Simulation summary

Sn2Pb3S5 (No. 71) by PET-MAD-S 1.6 (machine-learned potential) → volume 26 Å³/atom
MnSi2 (manganese disilicide) (No. 180) by PBEsol → density of states within about 0.2 eV of the Fermi level 0.388 states/eV per atom, spin polarisation near the Fermi level 76.51 %, shear modulus (Hill average) 107.2 GPa, Young's modulus (Hill average) 274.3 GPa, elastic constant C11 387.5 GPa, elastic constant C12 87.79 GPa
KLiZnTe2 (I-4m2) by PET-OMat-S (machine-learned potential) → shear modulus (Hill average) 8.27 GPa, Young's modulus (Hill average) 21.80 GPa, elastic constant C11 48.17 GPa, elastic constant C12 5.55 GPa, elastic constant C13 9.92 GPa, elastic constant C33 33.54 GPa
Ir3CoW2 (No. 166) by LDA (remark: not the ground state) → density of states within about 0.2 eV of the Fermi level 1.338 states/eV per atom, spin polarisation near the Fermi level -10.05 %, largest spin moment on one atom 0.708 μB
GaAl3Mn4Ge4 (No. 107) by PBEsol+SOC → computed band gap 0.0 eV
VMo4 (R-3m) by HISS → volume 15 Å³/atom
HgSn2Pb2S5 (No. 8), +1.5% biaxial strain in the (010) plane by PBEsol (remark: without LO-TO splitting) → highest zone-center phonon 302 cm-1
ZrRh2Pd (P4/mmm) by HSE06 (remark: without LO-TO splitting) → highest zone-center phonon 220 cm-1
Pd2Au3Ni3 (No. 21) by PET-OMat-S (machine-learned potential) → shear modulus (Hill average) 33.45 GPa, Young's modulus (Hill average) 93.93 GPa, highest zone-centre vibration of the computed cell 211.9 cm⁻¹, energy of mixing from Ni3Pd and Au3Pd in the I4/mmm structure 81.44 meV/atom, Poisson's ratio (Hill average) 0.404, longitudinal speed of sound in a polycrystal 3.871 km/s
CdMgO2 (No. 166) by LDA+U → volume 11 Å³/atom
Zn2Hg3Te5 (No. 119), +1.2% uniaxial strain along [001] by HSE06 → computed smallest direct gap 0.625 eV, energy relative to the unstrained cell 0.473 meV/atom, uniaxial stress, positive in tension 0.389 GPa
TiZrHfTe5S (No. 1) by HSEsol+SOC (remark: doubtful: it includes the strain energy of another functional's geometry) → energy of mixing from HfZrTiS6 and HfZrTiTe6 in the P312 structure 9.414 meV/atom
orthorhombic zinc germanium nitride (No. 33), +1.5% biaxial strain in the (001) plane by HSE06+BSE → refractive index at 589 nm with excitons 2.483 [expt.: ZnGeN2 (Pna21): refractive index = 2.34 (film, at 632.8 nm, in the basal plane, TM guided mode, assumed to be n_y)]
AcCsSe2 (No. 194) by PBEsol → bulk modulus 32 GPa
RhKO2 (No. 160) by PBEsol → hole mass (harmonic mean over directions) 4.861 m_e, shear modulus (Hill average) 58.33 GPa, Young's modulus (Hill average) 151.2 GPa, elastic constant C11 248.8 GPa, elastic constant C12 86.55 GPa
Zn2Mg2STe3 (No. 25) by r²SCAN-L → hole mass (harmonic mean over directions) 0.543 m_e
NiCuSi4 (No. 166) by HSE06 → elastic constant C33 150.6 GPa, elastic constant C44 12.69 GPa, Poisson's ratio (Hill average) 0.427, longitudinal speed of sound in a polycrystal 5.912 km/s, transverse speed of sound in a polycrystal 2.110 km/s, elastic Debye temperature 296.6 K
Cu2EuSrAs2 (No. 164) by PBEsol → density of states within about 0.2 eV of the Fermi level 0.947 states/eV per atom, spin polarisation near the Fermi level 92.25 %, shear modulus (Hill average) 46.88 GPa, Young's modulus (Hill average) 115.0 GPa, elastic constant C11 160.5 GPa, elastic constant C12 42.70 GPa
InTlCs2Cl4 (No. 10) by PBEsol (remark: doubtful) → hole mass (harmonic mean over directions) 1.383 m_e
ZnSiN2 (zinc silicon nitride) (No. 166), +1.5% uniaxial strain along [0001] by r2SCAN → volume 9 Å³/atom
monoclinic gallium(III) sulfide (No. 9) by r2SCAN (remark: without LO-TO splitting) → highest zone-center phonon 405 cm-1 [expt.: highest zone-centre phonon = 407 cm⁻¹ (powder, Raman scattering)]
ScNbO4 (scandium niobate) (No. 36), +1.6% biaxial strain in the (001) plane by r2SCAN → computed smallest direct gap 3.331 eV [expt.: unstrained ScNbO4 (monoclinic wolframite-type, P2/c): band gap = 4.8 eV (powder, UV-vis diffuse reflectance)]
InCu5 (No. 155) by r²SCAN+SOC → formation energy 0.0 eV/atom
Al4In3P4As3 (No. 160) by PET-OMat-S (machine-learned potential) → lowest optical phonon at the zone centre (negative if imaginary) 30.34 cm⁻¹